Compound; Symmetry; System; experiment; Theory; Remark; Calculated minimum direct band gap [eV]
ilmenite nickel titanium oxide; R-3; based on the r²SCAN + U crystal structure; -; G0W0 from r²SCAN+U; -; 4.32
beta-HfB2O5; -; -; -; r²SCANh; -; 6.11
alpha-tin(II) selenide; Pnma; based on the r²SCAN-rVV10 crystal structure; smallest direct gap 1.06 eV (orthorhombic layered, single crystal, 300 K, spectroscopic ellipsometry); CAM-B3LYP; -; 3.68
NaH3Se2O6; P21/c; -; optical gap 4.95 eV (α, single crystal, 293 K, optical absorption edge); PBE0; -; 6.87
orthorhombic TlHgCl3; Pnma; based on the r²SCAN-rVV10 crystal structure; band gap 2.74 eV (single crystal, 292 K, optical absorption edge); DFT-HSE06; -; 3.45
orthorhombic In4Te3 (tetraindium tritelluride); Pnnm; -; band gap 0.48 eV (In4Se3 type, orthorhombic, direct); LAK; it relaxed far from the starting structure; 0.64
K2B4O7; P-1; -; -; r²SCAN0; -; 7.76
hambergite (Be2(BO3)(OH)); -; -; -; r²SCAN0; -; 8.91
yttrium gallium garnet (Y3Ga5O12); -; -; optical gap 5.93 eV (8 K, host exciton peak); DFT-PBEsol; -; 3.50
monoclinic K3Nb2AsSe11; Cc; -; -; DFT-HSE06; -; 2.07
antifluorite magnesium germanide; -; r²SCAN-relaxed geometry; smallest direct gap 1.64 eV; G0W0 from r²SCAN; -; 1.92
rhombohedral ReCl3 (rhenium(III) chloride); R-3m; -; -; HSE06, corrected for spin-orbit coupling; it relaxed far from the starting structure; 1.75
monoclinic Na2Ti6O13 (sodium hexatitanate); C2/m; r²SCAN-relaxed geometry; band gap 3.5 eV (powder); r²SCAN0; -; 5.71
Sb5O7I; P21/c; -; optical gap 3.3 eV (2MC, single crystal, 298 K, optical absorption edge); r²SCANh; -; 3.73
Ba2ZnWO6; Fm-3m; -; -; PBE+D3; -; 3.15
orthorhombic RbPSe6; Pca21; based on the r²SCAN-rVV10 crystal structure; -; PBE0; -; 3.35